In the lab, HfO2 (monoclinic, P21/c) shows a smallest direct gap of 5.61 eV (powder, 300 K, diffuse reflectance). HISS gives cotunnite HfO2 [Pnma] a theoretical lowest direct bandgap of 5.854 eV.
PBEsol gives monoclinic Sr2Mg3AsP7 [Cm] an electron effective mass of 0.40 m_e.
r2SCAN gives monoclinic CoIr3Ni [Cm] a crystal density of 17.83 g cm⁻³, an average nearest-neighbor distance of 2.586 Å, a lattice parameter a of 8.266 Å, a b lattice parameter of 3.711 Å, a cell parameter along the c axis of 5.875 Å and a β (conventional cell) of 134.1 degrees.
TPSS predicts that SrRu2Si2 [I4/mmm] has a cell volume per atom of 18.1 Å3/atom.